Simulation summary

We ran r²SCAN+rVV10 on GeSb2Se4 (R3m, #160) and found that its incompressibility is 37 GPa.
We ran DFT (r2SCAN) on Cu7Pd (Cmmm, #65) and found that its incompressibility is 167 GPa.
When Er5NiPb3 (P63/mcm, #193) is calculated with DFT (r2SCAN), the incompressibility is 66 GPa.
We ran DFT (r2SCAN) on CdSc2O4 (Fd-3m) and found that its incompressibility is 156 GPa.
When Al2PSb (P-4m2, #115) is calculated with DFT (r2SCAN), the incompressibility is 70 GPa.
We ran r²SCAN+U on BaF4Fe (Cmc21, #36) and found that its incompressibility is 59 GPa.
We ran r²SCAN+rVV10 on Ag3Au2 (C2/m) and found that its incompressibility is 133 GPa.
When Dy2Ge4Ta3 (Pnma, #62) is calculated with DFT (r2SCAN), the incompressibility is 145 GPa.
We ran DFT (r2SCAN) on Ga12IrY4 (Im-3m, #229) and found that its incompressibility is 91 GPa.
When BaGaN (Cmcm) is calculated with r²SCAN+rVV10, the incompressibility is 58 GPa.
When MgIrSb (F-43m) is calculated with DFT (r2SCAN), the incompressibility is 122 GPa.
When CuNa2Sb (Cmcm, #63) is calculated with r²SCAN+rVV10, the incompressibility is 29 GPa.
We ran DFT (r2SCAN) on LiSr8 (I4/mmm, #139) and found that its incompressibility is 11 GPa.
When Hf2Te3 (R-3, #148) is calculated with DFT (r2SCAN), the incompressibility is 58 GPa.
When In31NbP32 (P-43m, #215) is calculated with DFT (r2SCAN), the incompressibility is 69 GPa.
When cobalt arsenide (P63/mmc, #194) is calculated with DFT (r2SCAN), the incompressibility is 145 GPa. When CoAs (MnP-type orthorhombic, Pnma) is measured, the bulk modulus is 123 GPa (high-pressure diffraction).
When AgCdBr3 (P21) is calculated with r²SCAN+D4, the incompressibility is 17 GPa.
We ran r²SCAN+rVV10 on B2MoTi (Amm2, #38) and found that its incompressibility is 280 GPa.
When Sr7Mn4O15 (P21/c) is calculated with r²SCAN+U, the incompressibility is 117 GPa.
When GePd5Sb (P4/mmm, #123) is calculated with DFT (r2SCAN), the incompressibility is 161 GPa.
When Ti3Cu2O (P4132) is calculated with DFT (PBEsol), the incompressibility is 178 GPa.
We ran r²SCAN+rVV10 on AgInPo4Zn2 (I-42m, #121) and found that its incompressibility is 42 GPa.
We ran DFT (r2SCAN) on Co4Fe3Mn (Im-3m, #229) and found that its incompressibility is 204 GPa.
When BiO3Tm (Ibca, #73) is calculated with DFT (r2SCAN), the incompressibility is 129 GPa.
We ran r²SCAN+U on KTP-type CrFKO4P and found that its incompressibility is 87 GPa.
We ran r²SCAN+rVV10 on AgAlCd2Se4 (I-42m, #121) and found that its incompressibility is 57 GPa.
When Mg6SeS5 (C2/m) is calculated with DFT (r2SCAN), the incompressibility is 77 GPa.
When O6PdV2 (P-1, #2) is calculated with DFT (r2SCAN), the incompressibility is 69 GPa.
We ran DFT (r2SCAN) on La2ZnFeO6 (C2/m) and found that its incompressibility is 154 GPa.
When magnesium hafnate (R-3, #148) is calculated with r²SCAN+rVV10, the incompressibility is 164 GPa.
When Mg3MoO6 (R-3) is calculated with r²SCAN+rVV10, the incompressibility is 150 GPa.
When Cu3InO6 (R-3m) is calculated with DFT (r2SCAN), the incompressibility is 55 GPa.